First-principles data

compound, space group, system, theory, remark, result, measured
Sc₂PdIn₈ intermetallic, No. 123, (101)-oriented surface, r2SCAN, -, work function 4.02 eV, -
Be2GeSiN4, Pc, -, r²SCAN+rVV10, -, K0 224 GPa, -
MgTa₂O₆ (magnesium tantalum oxide), No. 62, -, HSE06, -, theoretical minimum direct band gap 5.14 eV; density ρ 7.52 g/cm³; decomposition energy (negative if stable) 65 meV per atom, MgTa2O6 (P42/mnm): band gap 4.28 eV (absorption edge in optical transmission)
TlMn₂Cl₆ (thallium manganese chloride), No. 162, temperature: 300, Boltzmann equation in r²SCAN+U+rVV10, -, mean fractional linewidth ⟨Γ/ω⟩ at room temperature from the r2SCAN+U phonon Boltzmann equation 7.65 %; wave-like tunneling fraction of the lattice thermal conductivity at room temperature from the Boltzmann transport equation with r2SCAN+U 39.78 %, -
MgIn₂Te₄ (magnesium indium telluride), No. 82, -, G₀W₀@r²SCAN (with r²SCAN's spin-orbit coupling added), -, minimum vertical band gap from one-shot GW with spin-orbit coupling 2.09 eV; theoretical G0W0+SOC direct–fundamental gap difference 0.00 eV, -
CuCd2GaTe4, I-42m, -, HSE06, -, theoretical bandgap energy 1.29 eV, -
monazite-type CaSeO₄, -, -, r2SCAN, -, "κL along a at room temperature (BTE, r2SCAN) 1.74 W m-1 K-1; lattice thermal conductivity along the b axis at room temperature (BTE, r2SCAN) 1.61 W m-1 K-1; c-axis lattice thermal conductivity at room temperature from the Boltzmann transport equation with r2SCAN 1.67 W m-1 K-1; phonon mean-free-path at a normalised accumulated thermal conductivity of 0.5 at room temperature (Peierls–Boltzmann equation, r²SCAN) 5.5 nm; isotopically pure average lattice thermal conductivity at room temperature (r2SCAN, BTE) 1.65 W m-1 K-1; proportion of heat-carrying phonon scattering due to four-phonon interactions in an r2SCAN BTE calculation at room temperature 14.8 %", -
TaVP (tantalum vanadium phosphide), No. 62, -, "Ziman's formula (on r²SCAN's electron-phonon coupling, with PBEsol's spin-orbit correction)", -, "d ln ρe-ph/dT at room temperature (r2SCAN, SOC-corrected where applicable) 0.381 % per K", -
BaPdCd2, Cmcm, -, r2SCAN, -, theoretical bandgap energy 0.00 eV, -
MgGa₂SnN₄ (magnesium gallium tin nitride), No. 121, -, r2SCAN, -, optical dielectric constant calculated with r2SCAN 5.73, -
CsCl-type ScPd(111) surface, -, -, r2SCAN, -, work function 3.42 eV, -
Cu₂TiSe₃ (copper titanium selenide), No. 12, -, HSE06, -, theoretical bandgap energy 0.78 eV, -
HgZn₃Te₄ (mercury zinc telluride), No. 31, -, r²SCAN+rVV10, -, shear modulus G 21 GPa; modulus of elasticity 56 GPa, -
HgBeSe2, I-42d, -, TASK, -, theoretical TASK band gap indirectness (E_dir − Eg) 0.00 eV, -
ZnMnSi₂O₆(010) surface, No. 14, -, r²SCAN+U, -, E_surf 0.88 J/m^2, -
In2SbP, R3m, -, r2SCAN, -, "phonon mean-free-path at a normalised accumulated thermal conductivity of 0.5 at room temperature (Peierls–Boltzmann equation, r²SCAN) 183.4 nm; proportion of heat-carrying phonon scattering due to four-phonon interactions in an r2SCAN BTE calculation at room temperature 17.7 %; relative increase in r²SCAN κ_lat at room temperature on removing phonon-isotope scattering 0.47 %", -
NaNbO₂ (sodium niobium oxide), No. 194, -, HSE06, -, theoretical bandgap energy 2.30 eV, -
Cu₂ZnSnTe₃S, No. 8, -, r²SCAN+rVV10, -, net magnetic moment μ 0.00 μB/atom, -
Na₃TeF, No. 221, -, r2SCAN, -, "largest eigenvalue of κ_lat (r2SCAN, phonon BTE, T = 300 K) 1.77 W m-1 K-1", -
α-Li₃AlH₆, -, -, r2SCAN, -, "κL along a at room temperature (BTE, r2SCAN) 6.94 W m-1 K-1; lattice thermal conductivity along the b axis at room temperature (BTE, r2SCAN) 6.94 W m-1 K-1; c-axis lattice thermal conductivity at room temperature from the Boltzmann transport equation with r2SCAN 6.95 W m-1 K-1; phonon mean-free-path at a normalised accumulated thermal conductivity of 0.5 at room temperature (Peierls–Boltzmann equation, r²SCAN) 28.2 nm; isotopically pure average lattice thermal conductivity at room temperature (r2SCAN, BTE) 6.99 W m-1 K-1; proportion of heat-carrying phonon scattering due to four-phonon interactions in an r2SCAN BTE calculation at room temperature 7.5 %", -
Sc₅Ag₃ intermetallic, No. 123, (001)-oriented surface, r2SCAN, -, E_surf 1.30 J/m^2, -
Sr₂SbCl, No. 141, -, "r²SCAN with independent particles and G0W0's gap, at long wavelengths", -, independent-particle birefringence Δn in the long-wavelength limit 0.080; independent-particle refractive index in the long-wavelength limit 2.33, -
chalcopyrite ZnSiAs2, I-42d, "temperature: 300, grain: 20, mass of: Zn, mass: 9.0", "Boltzmann equation in the hybrid HSE06, with Zn's mass set to 9", -, "off-diagonal share of the phonon thermal conductivity at room temperature in an HSE06 BTE calculation with the mass of one atomic species changed 0.42 %; four-phonon scattering fraction for heat-carrying phonons at room temperature (BTE, HSE06, one element's mass changed) 17.5 %; κL-weighted median phonon MFP at room temperature (HSE06 BTE, one element's atomic mass modified) 277.5 nm; lattice thermal conductivity along the a axis at room temperature from the Boltzmann transport equation using HSE06, with the mass of one element altered 57.64 W m-1 K-1; b-axis lattice thermal conductivity κ_lat at room temperature with mass substitution on one element (HSE06, phonon BTE) 57.64 W m-1 K-1; HSE06 phonon thermal conductivity in the c direction at room temperature from the Boltzmann transport equation with the mass of one atomic species changed 64.65 W m-1 K-1", -
La₂ZnO₄ (lanthanum zinc oxide), No. 62, "temperature: 900, bands: hse06, doping: 19", "Boltzmann transport at a constant relaxation time (r²SCAN's bands fitted to HSE06's, with spin-orbit coupling)", -, "Seebeck coefficient at 900 K and an electron concentration of 10¹⁹ cm⁻³ in the constant relaxation time approximation -369 uV/K; electron conductivity effective mass at 900 K and a carrier concentration of 10¹⁹ cm⁻³ 0.68 m_e; complexity factor at 900 K under 10¹⁹ cm⁻³ electron doping 0.8; maximum n-type power factor at 900 K (τ = 10 fs) 13.5 μW/(cm K²); (S²σ)_max for electron doping along the highest-PF axis (CRTA, τ = 10 fs, T = 900 K) 14.2 μW/(cm K²); n-type PF_best/PF_worst at 900 K and the optimal doping for the best axis 1.1", -
TaS₂ (tantalum sulfide), No. 187, -, "r²SCAN+rVV10, from the optical spectrum", -, Drude plasma energy ħω_p 2.26 eV, "TaS2 (P63/mmc): plasma energy 2.98 eV (roughly, in the basal plane, from the integrated optical conductivity, on a single crystal)"
AgMg₂AlTe₄ (silver magnesium aluminum telluride), No. 31, -, r2SCAN, -, enthalpy of formation -0.74 eV atom⁻¹, -
rock-salt NaBr, Fm-3m, "wavelength: 193, thickness: 2000, diameter: 50, bias: 3, gap: HSE06, bands: semilocal, hole mobility: 20", AMSET (on r²SCAN's bands), with an input set by hand, electron mobility (μe) in the PD 26.1 cm²/Vs, -
MgPt₅Be₄ intermetallic, No. 123, -, r2SCAN, -, enthalpy of formation -0.81 eV atom⁻¹, -
Sc₂V₃Si₄ (scandium vanadium silicide), No. 14, (001)-oriented surface, r2SCAN, -, work function 3.75 eV, -
Sn₃WO₆ (tin tungsten oxide), No. 15, -, r²SCAN+rVV10, -, theoretical minimum direct band gap 2.04 eV, -
KNdO₂ (potassium neodymium oxide), No. 166, -, r2SCAN, -, shear modulus G 46 GPa; modulus of elasticity 115 GPa, -
BaLa2PtO5, P4/mbm, -, r2SCAN, -, "κL along a at room temperature (BTE, r2SCAN) 2.46 W m-1 K-1; lattice thermal conductivity along the b axis at room temperature (BTE, r2SCAN) 2.46 W m-1 K-1; c-axis lattice thermal conductivity at room temperature from the Boltzmann transport equation with r2SCAN 2.76 W m-1 K-1; phonon mean-free-path at a normalised accumulated thermal conductivity of 0.5 at room temperature (Peierls–Boltzmann equation, r²SCAN) 7.1 nm; isotopically pure average lattice thermal conductivity at room temperature (r2SCAN, BTE) 2.57 W m-1 K-1; proportion of heat-carrying phonon scattering due to four-phonon interactions in an r2SCAN BTE calculation at room temperature 12.2 %", -